DFT results

* ZrSn2S2Se4 [P3m1]: r2SCAN directionally averaged hole effective mass (harmonic mean) 0.620 m_0
* Mn2CdSi [P4/mmm]: PET-OMat-S (machine-learned potential) cell volume per atom 14.0 Å^3/atom
* alpha-Pt2Si: AM05 near-Fermi-level density of states (DOS, window half-width ≈ 0.2 eV) 0.249 states/eV per atom, mean carrier speed at the Fermi energy 10.47 10⁵ m/s
* RbPbTlBr6 [P312], ε_biax = +1.5% in the (11-20) plane, all other strains zero: evGW0@r2SCAN calculated electronic band gap 3.68 eV
* BaSiP2O8 [C2/m], -2% uniaxial deformation along [010]: PBEsol (remark: without LO-TO splitting) highest-frequency Γ mode without LO–TO splitting 1195 1/cm
* PbTi2SnO6 [R3m]: HSE06 cell volume per atom 12.5 Å^3/atom
* Zn4STe3 [R3m]: PET-OMat-S (machine-learned potential) cell volume per atom 27.2 Å^3/atom
* Ga4Al4TeSe7 [P3m1], +1% uniaxial strain along [11-20]: HSE06+D3(BJ) calculated electronic band gap 1.15 eV
* ZnZr2N [R3m]: optB86b-vdW near-Fermi-level density of states (DOS, window half-width ≈ 0.2 eV) 0.638 states/eV per atom, mean carrier speed at the Fermi energy 3.051 10⁵ m/s
* ZnPb3Te4 [P-43m]: TM (remark: doubtful: the cell and its end members may not have kept one structure) formation energy referenced to the F-43m phases of ZnTe and PbTe 44.37 meV/atom
* YRu [Pm-3m]: r2SCAN near-Fermi-level density of states (DOS, window half-width ≈ 0.2 eV) 0.676 states/eV per atom, mean carrier speed at the Fermi energy 6.902 10⁵ m/s, direction-averaged Drude plasma frequency 7.123 eV, directionally averaged resistivity–mean free path product 7.888 10⁻¹⁶ Ω m²
* Ta7Mo [Cmmm], -2.4% biaxial strain in the (010) plane, other dimensions held: EAM (force field) lowest Γ-point phonon frequency excluding acoustic modes (imaginary reported as negative) 80.79 1/cm
* Mg2Cd3ZnSe6 [P-4m2]: PBEsol calculated electronic band gap 1.15 eV
* Fr2TlInI6 [Fm-3m]: PBEsol me* 0.22 m_0
* Al2GaN3 [P-3m1]: PET-OMAD-S (machine-learned potential) (remark: without LO-TO splitting) highest-frequency Γ mode without LO–TO splitting 764 1/cm
* VGe2I6 [C2/m]: r2SCAN+rVV10 enthalpy of formation -0.76 eV/atom
* Fr2PdH6 [Fm-3m]: PBEsol (remark: without LO-TO splitting) highest-frequency Γ mode without LO–TO splitting 1943 1/cm
* anatase TiO2, +1% uniaxial deformation along [110]: PBEsol (remark: without LO-TO splitting) highest-frequency Γ mode without LO–TO splitting 616 1/cm; vs lab value: unstrained TiO2 (anatase, I41/amd): highest zone-centre phonon = 639 cm⁻¹ (powder, Raman)
* Pb4CdSnSe6 [P-3m1]: PBEsol lowest Γ-point phonon frequency excluding acoustic modes (imaginary reported as negative) 29.45 1/cm
* InGa3BP5 [R3m]: r2SCAN unit-cell edge length a 3.798 Å, cell parameter along the c axis 47.04 Å, calculated density 4.151 g/cm³, mean nearest-neighbour distance 2.266 Å
* V6Zn2C [I4/mmm]: r2SCAN (remark: without LO-TO splitting) highest-frequency Γ mode without LO–TO splitting 726 1/cm
* BaCu3 [R-3m]: HSE06 near-Fermi-level density of states (DOS, window half-width ≈ 0.2 eV) 0.327 states/eV per atom
* NbCoNiSi2 [I-4m2]: HSE06 (remark: doubtful) lowest Γ-point phonon frequency excluding acoustic modes (imaginary reported as negative) 144.8 1/cm
* Ba2TlSbO6 [I4/m], under 4 GPa pressure: HSE12s+SOC (remark: without LO-TO splitting) highest-frequency Γ mode without LO–TO splitting 792 1/cm
* TiCr2 [Fd-3m]: MS2 cell volume per atom 13.2 Å^3/atom; vs lab value: TiCr2 (P63/mmc): volume = 14.05 Å³/atom (diffraction)
* LuFClI [R3m], in the LaFClI lattice: rVV10 (remark: without LO-TO splitting) highest-frequency Γ mode without LO–TO splitting 248 1/cm
* VSi [P2_13]: SCAN enthalpy of formation -0.43 eV/atom
* LaMgAuAg [R3m]: MS-PBEl near-Fermi-level density of states (DOS, window half-width ≈ 0.2 eV) 0.666 states/eV per atom, mean carrier speed at the Fermi energy 5.109 10⁵ m/s
* Ni3SnN [Pm-3m], +3% biaxial strain in the (111) plane: HSE06 lowest Γ-point phonon frequency excluding acoustic modes (imaginary reported as negative) 36.10 1/cm
* Tl3AsO4 [P6_3]: r2SCAN calculated density 7.255 g/cm³, mean nearest-neighbour distance 2.005 Å, unit-cell edge length a 8.738 Å, cell parameter along the c axis 5.206 Å; vs lab value: a = 8.526, c = 5.238 Å (single crystal, 298 K, single-crystal X-ray diffraction)
* LaRuGa5 [P4/mmm]: PET-OMAD-S (machine-learned potential) elastic modulus C44 53.91 GPa, ν_VRH 0.264, longitudinal wave speed cL in a polycrystal 4.547 km s⁻¹, shear sound speed (polycrystalline) 2.575 km s⁻¹, θD from the mean sound velocity 320.4 K
* InGaAlN3 [P3m1], -1% biaxial strain in the (11-20) plane: PET-OMat-S (machine-learned potential) average κL at 300 K 63.23 W/m-K, basal-plane (⊥ c) lattice thermal conductivity at T = 300 K 73.40 W/m-K, c-axis component of the lattice thermal conductivity tensor at 300 K 42.90 W/m-K, average κL at 300 K (isotopically pure) 64.95 W/m-K